1. Mg5NiIn [P4/mmm], ε_biax = +0.75% in the (001) plane: PET-OMat-S (machine-learned potential) average volume per atom 21 A^3/atom
2. V3GaC [Cmcm], P = 6 GPa: r²SCAN average volume per atom 12 A^3/atom
3. RhCo7 [Fm-3m], ε_biax = +3% in the (001) plane: GGA-PBEsol average volume per atom 11 A^3/atom
4. B20 manganese monogermanide, uniaxial strain ∥ [001]: -3%: GGA-PBEsol average volume per atom 13 A^3/atom
5. hcp Ru [P63/mmc]: GFN1-xTB (tight binding) average volume per atom 14 A^3/atom [measured: volume = 13.57 Å³/atom (diffraction)]
6. HfPdNiAl [F-43m]: MS-PBEl average volume per atom 15 A^3/atom
7. LiCaLuF6 [P3], uniaxial strain ∥ [1-100]: -0.8%: GGA-PBEsol average volume per atom 11 A^3/atom
8. CoRh [Pnma]: MS-B86bl average volume per atom 12 A^3/atom